Calculated properties

When cubic CsW2O6 (space group Fd-3m, No. 227) is calculated with PET-MAD-S 1.6 (machine-learned potential), the volume is 15 Å³ per atom.
We ran WC on aragonite-type PbCO3 and found that its volume is 13 Å³ per atom. Experiment gives it a volume of 13.50 Å³/atom (diffraction).